Simulation summary

Compound  Symmetry  System  Method  Remark  Result  expt.
CsSbP2O8  P-3  -  DFT (r2SCAN)  -  theoretical largest eigenvalue gap in the neighborhood of the Fermi level 4.012 eV; theoretical HOMO-LUMO energy gap ΔE_HL 4.012 eV  -
ilmenite sodium bismuthate(V)  -  (11-20) surface plane, 5.6 Å film  DFT (r2SCAN)  -  theoretical band gap 1.44 eV  bulk NaBiO3 (R-3): band gap 2.6 eV
Si3Ge5  P3m1  P_Ge (site 3 of 5), 20% P  AM05  doubtful  total spin moment per cell 0.206 μ_B; maximum spin magnetic moment on a single atom 0.089 μ_B  -
KYC4  C2/m  (010) surface plane, 3.9 Å film  DFT (PBE)  -  valence band maximum below the vacuum level 5.90 eV  -
Sc3GaBAl3N8  Pm  -  PET-OMat-S (machine-learned potential)  -  V/N 11.7 Å³ per atom  -
WMoSe4  Pmmn  2D sheet, 2 layers  rev-vdW-DF2  -  theoretical direct band gap 1.345 eV  bulk WMoSe4 (alloy, P63/mmc): smallest direct gap 1.6 eV (80 K, reflectance)
HfZrV4H8  I-4  -  BLYP  -  ΔE_f -0.33 eV atom⁻¹  -
In (indium metal)  P63/mmc  (10-10) surface plane, 8.6 Å film  optB88-vdW  -  vacuum work function 4.06 eV  In (I4/mmm): work function 4.09 eV (polycrystal, photoelectric effect)
PbRuO4  P-421m  -  DFT (PBEsol)  -  DOS near E_F (about ±0.4 eV) 0.423 states/eV per atom  -
Na2Mg2SbP  Cm  -  DFT (r2SCAN)  -  m_h* (harmonic average over directions) 0.411 mₑ; formation energy referenced to the P63mc phases of NaMgP and NaMgSb 17.94 meV atom⁻¹  -
Co4SiGe3  Cm  -  SevenNet-l3i5 (machine-learned potential)  without LO-TO splitting  maximum zone-center phonon frequency (no LO-TO splitting) 369 cm⁻¹  -
Cd3Zn2S3TeSe  P1  -  DFT (PBEsol)  -  conduction-band effective mass 0.10 mₑ  -
B1 magnesia  -  (001) surface plane, 6.2 Å film  DFT (r2SCAN)  -  surface energy σ 1.10 J m-2  surface energy 1.2 J/m² ((001) face, extrapolated to 0 K)
Li2CuAlAs2  R3m  (11-20) surface plane, 6.2 Å film  DFT (PBE)  -  theoretical band gap 0.00 eV  -
Au (gold)  -  film, in (111) orientation,, about 9 Å thick  revPBE  doubtful  DOS near E_F (about ±0.2 eV) 0.387 states/eV per atom  -
ZrTiN  Pmn21  (100) surface plane, 7.9 Å film  RPBE  doubtful: it includes the strain energy of another functional's geometry  surface energy σ 2.05 J m-2  -
WMoN2  Imm2  (100) surface plane, 8.5 Å film  DFT (PBE)  doubtful: it includes the strain energy of another functional's geometry  surface energy σ 1.85 J m-2  -
NbMn  -  film, in (010) orientation,, about 11 Å thick ({110} on the underlying cubic axes)  vdW-DF-cx  -  DOS near E_F (about ±0.2 eV) 1.113 states/eV per atom; spin polarisation in the vicinity of the Fermi level 15.04 %; maximum spin magnetic moment on a single atom 1.577 μ_B  -
In3P2As  P3m1  Zn_In (next to 1 As and 3 P), 16.7% Zn  DFT (PBEsol)  -  unit-cell parameter a 4.138 angstrom; unit cell dimension c 10.14 angstrom; mean dopant–neighbour distance over the 4 closest atoms 2.443 angstrom; change in average atomic volume -4.246 %  -
ZrTaCN  R3m  (11-20) surface plane, 6.4 Å film  DFT (PBE)  -  surface energy σ 2.81 J m-2  -
zinc-blende AlAs  F-43m  (110) surface, 14.1 Å film  DFT (r2SCAN)  -  electron affinity (EA) 4.39 eV  AlAs (F-43m): electron affinity 3.5 eV (approximate value)
θ-aluminium oxide  -  (100) surface plane, 17.4 Å film  r2SCAN+rVV10  doubtful: it includes the strain energy of another functional's geometry  surface energy σ 1.05 J m-2  Al2O3 (phase not stated): mean surface energy 0.9 J/m²
β-NaFeO2-type lithium gallium sulfide  -  -  DFT (PBEsol)  -  theoretical direct band gap 2.943 eV  band gap 4.15 eV
Ga2AlP2Sb  -  film, in (11-20) orientation,, about 8 Å thick (on the ordered crystal's own axes)  RPBE  -  electron affinity (EA) 4.00 eV  -